Simulation summary

Cr2SeTe [P-6m2] by MACE-MPA-0 (machine-learned potential) => V/N 21 A^3/atom
TiTa2AlC2 [P3m1] by DFT (PBEsol) => V/N 13 A^3/atom
PbZnTe2 [I4/mcm], external pressure of 3 GPa by AM05 => V/N 26 A^3/atom
Hg3S2Te [C2], P1 site ordering, fraction of unlike pairs = 13% by MACE-MPA-0+D3(BJ) (machine-learned potential) => V/N 26 A^3/atom
TaNb3C2N2 [Pmm2], +0.5% biaxial strain parallel to (001) by DFT (r2SCAN) => V/N 11 A^3/atom
MnSiN2 [Cm] by MACE-MPA-0 (machine-learned potential) => V/N 10 A^3/atom [observed: MnSiN2 (Pna21): volume 10.89 Å³/atom (diffraction)]
Mg2SSe [P-4m2] by SevenNet-0 (machine-learned potential) => V/N 25 A^3/atom
GeSi9 [R3m], -1% uniaxial deformation along [1-100] by DFT (PBE) => V/N 21 A^3/atom
LuYO3 [P3m1], +0.5% uniaxial strain along [11-20] by DFT (PBE) => V/N 13 A^3/atom
ReRu9 [P-6m2], +1% biaxial strain in the (0001) plane by GFN1-xTB (tight binding) => V/N 14 A^3/atom
BaAg2ZrTe4 [Cmm2], +3% uniaxial strain along [100] by DFT (PBE) => V/N 36 A^3/atom
AuIn [R-3m] by DFT (PBE) (remark: doubtful: it relaxed to a cell whose proportions differ from the given one's by over 8%) => V/N 22 A^3/atom
cubic Li2S by r2SCAN+D3(BJ) => V/N 15 A^3/atom [observed: volume 15.62 Å³/atom (diffraction)]
cubic BaTiO3, -1.5% biaxial strain parallel to (001) by MACE-MPA-0 (machine-learned potential) => V/N 13 A^3/atom [observed: unstrained BaTiO3 (Pm-3m): volume 12.87 Å³/atom (diffraction)]
In4N3F3 [C2] by DFT (PBEsol) => V/N 14 A^3/atom
Ga5Al3Te8 [P3m1] by PBE+D3(BJ) => V/N 30 A^3/atom
CePd2Ga2 [P4/nmm], +0.75% biaxial strain parallel to (110) by DFT (PBEsol) => V/N 18 A^3/atom
ScC2 [P6/mmm] by DFT (PBEsol) => V/N 8 A^3/atom
AuBr [P63mc] by PBE+D3(BJ) (remark: doubtful) => V/N 28 A^3/atom [observed: AuBr (I41/amd): volume 27.85 Å³/atom (diffraction)]
Sn2BiNbO6 [Amm2] by DFT (r2SCAN) => V/N 17 A^3/atom
BaPbZrSnO6 [P4mm] by DFT (PBE) => V/N 15 A^3/atom
TiNbCo6 [P4/mmm], -1.5% biaxial strain parallel to (001) by DFT (r2SCAN) => V/N 11 A^3/atom
kesterite-type Cu2ZnSnSe4, +1% uniaxial deformation along [110] by DFT (PBEsol) => V/N 23 A^3/atom [observed: unstrained Cu2ZnSnSe4 (I-42m): volume 22.93 Å³/atom (diffraction)]
Tc2N3F3 [C2] by rev-vdW-DF2 => V/N 12 A^3/atom
marcasite-type NiSb2 by rev-vdW-DF2 => V/N 22 A^3/atom [observed: volume 20.95 Å³/atom (diffraction)]
Ga4Al3P7 [R3m] by PET-OMat-S (machine-learned potential) => V/N 21 A^3/atom
RuNi3Ge2Si2 [Pm], -2% biaxial strain parallel to (001) by DFT (PBE) => V/N 13 A^3/atom
Hf2ZrTiS8 [P2/m] by PBE+D3(BJ) => V/N 21 A^3/atom
HgBe3S3Se [P3m1] by AM05 => V/N 17 A^3/atom
antiperovskite La3InN, -1.2% biaxial strain parallel to (001) by DFT (PBEsol) => V/N 26 A^3/atom [observed: unstrained La3InN (Pm-3m): volume 26.96 Å³/atom (diffraction)]
rock-salt VN [Fm-3m] by DFT (PBEsol) => V/N 8 A^3/atom [observed: volume 8.82 Å³/atom (293 K, diffraction)]
CdZn4S4Te [R3m], +1% biaxial strain in the (0001) plane by Stillinger-Weber (force field) => V/N 23 A^3/atom